A (110) film of InSb (about 9 Å thick, with As for the outermost Sb) was studied in SCAN, where its E_vac − E_CBM equals 4.23 eV.
Within PBE, Zn3SSe2(11-20) surface (space group P3m1) (8.0 Å slab) is found to have an E_vac − E_CBM of 3.82 eV.
A 2D slab of alpha-GeSe (4-layer slab) was studied in LDA, where its E_vac − E_CBM equals 4.00 eV. When GeSe (Pnma) is measured, the electron affinity is 4.27 eV (ionisation energy less the band gap).
Within rev-vdW-DF2, a sheet of Sn4SSe2Te (space group Pm) (2 layers) is found to have an E_vac − E_CBM of 3.85 eV.
A 2D slab of AlGa3TeSeS2 was studied in r2SCAN, where its E_vac − E_CBM equals 3.90 eV.
Within rev-vdW-DF2, a 2D slab of 2H-MoTe2 (2-layer slab) is found to have an E_vac − E_CBM of 3.97 eV. In the lab, MoTe2 (P63/mmc) shows an electron affinity of 4.14 eV (film, 5.6 nm, UPS valence edge combined with the Tauc gap).
Within r2SCAN, the (110) surface of Ge (space group Ia-3) (9.8 Å film, hydrogen-capped) is found to have an E_vac − E_CBM of 4.20 eV.
InGa2PSb2(010) surface (space group Imm2) (4.3 Å slab) was studied in PBE+D3, where its E_vac − E_CBM equals 4.03 eV.
A 2D slab of Ga6Se5S was studied in PBE (remark: doubtful), where its E_vac − E_CBM equals 3.83 eV.
Within PBE, tetragonal AgInSe2(110) surface (10.9 Å slab) is found to have an E_vac − E_CBM of 4.70 eV.
Within r²SCAN+D3(BJ), beta-Ga2O3(001) surface (space group C2/m) (22.6 Å slab) is found to have an E_vac − E_CBM of 5.32 eV. Experiment gives Ga2O3 (C2/m) an electron affinity of 4 eV (approximate).
Within revPBE, Sn3GeSi2(010) surface (space group Imm2) (slab thickness 6.5 Å, H-passivated) is found to have an E_vac − E_CBM of 3.73 eV.